GeSiO₄ in C222₁ | HSE06@PBE | calculated band gap 6.14 eV
TaO₂H in P4/mmm | HSE06@PBE | calculated band gap 2.79 eV
Ca₂ZrHfO₆ (calcium zirconium hafnium oxide) in Fm-3m, on the lattice of Sr2ZrHfO6 | PBE | calculated band gap 3.45 eV
Rb-Bi compound Rb₃Bi in Fm-3m, at 2 GPa | HSE06+D3(BJ) | calculated band gap 1.04 eV
SnSi₄Ge₅ in R3m, +2% biaxial strain in the (0001) plane | PBEsol | calculated band gap 0.00 eV
MoRu2Ir2Al4 in P3m1, +3% uniaxial strain along [0001], other dimensions held | r2SCAN | calculated band gap 0.00 eV
Ga4NPAs2 in I-4, +2% biaxial strain in the (001) plane | HSE06@PBE | calculated band gap 0.95 eV
HfMoS₅ (hafnium molybdenum sulfide) in Pm | PBEsol | calculated band gap 0.00 eV
alpha-tungstic oxide in P4/nmm, +1.5% biaxial strain in the (001) plane | TPSS | calculated band gap 0.65 eV [experimental value: unstrained WO3 (monoclinic, P21/c): band gap = 2.8 eV]
B₁₂PbSn in P4/mmm, at 6 GPa | PBEsol | calculated band gap 0.80 eV
ScTaO₄ (scandium orthotantalate) in Pc, +2% biaxial strain in the (010) plane | LDA | calculated band gap 2.90 eV
YZrS2 in R-3m | r2SCAN | calculated band gap 0.00 eV
Al₂GaPAs₂ in I-4m2, +2% biaxial strain in the (001) plane | GW (G0W0@PBE) | calculated band gap 1.79 eV
beta′-MoO3 in P21/c | PBEsol | calculated band gap 1.34 eV [experimental value: MoO3 (α): band gap = 3.0 eV (approximate, reported values vary from 2.7 to 3.2 eV)]
Li₂PdH₄ (lithium palladium hydride) in I4/mmm | HSE06@PBE | calculated band gap 2.36 eV
BaPbTi₂O₆ (barium lead titanium oxide) in Fm-3m | PBE | calculated band gap 1.80 eV
GeSi₃O₈ in C2, on the lattice of SnSi3O8 | PBEsol | calculated band gap 4.75 eV
SiGe in Ama2, -2% uniaxial strain along [010] | PBEsol (remark: doubtful: the gap is so narrow that the bands may be crossed or inverted) | calculated band gap 0.11 eV [experimental value: Si0.5Ge0.5 (alloy, amorphous): optical gap = 1.45 eV (film, hydrogenated a-Si,Ge:H, about 50 at.% Ge, glow discharge, Tauc plot)]
LiPSe₂ in Cc, +0.8% biaxial strain in the (100) plane | WC | calculated band gap 0.88 eV
PtHfSSe₃, ultrathin sheet | HSE06 | calculated band gap 1.27 eV
Ag-Au-Sn compound AgAuSn in I4/mmm, +3% uniaxial strain along [110], other dimensions held | RPBE | calculated band gap 0.00 eV
LuBiAl2O6 in R3, +2.4% biaxial strain in the (0001) plane | PBEsol+D3 | calculated band gap 2.75 eV
W₃MoS₈ (tungsten molybdenum sulfide) in P-6m2, -4.5% biaxial strain in the (0001) plane | GFN1-xTB (tight binding) | calculated band gap 1.16 eV [experimental value: Mo0.25W0.75S2 (alloy, P63/mmc): optical gap = 1.9 eV (1 layer, reflectance contrast at room temperature)]
Hf₃Ge₂ (hafnium germanide) in P4/mbm, +1.2% uniaxial strain along [110] | r2SCAN | calculated band gap 0.00 eV [experimental value: unstrained Hf3Ge2 (P4/mbm): band gap = 0 eV (metallic, no gap)]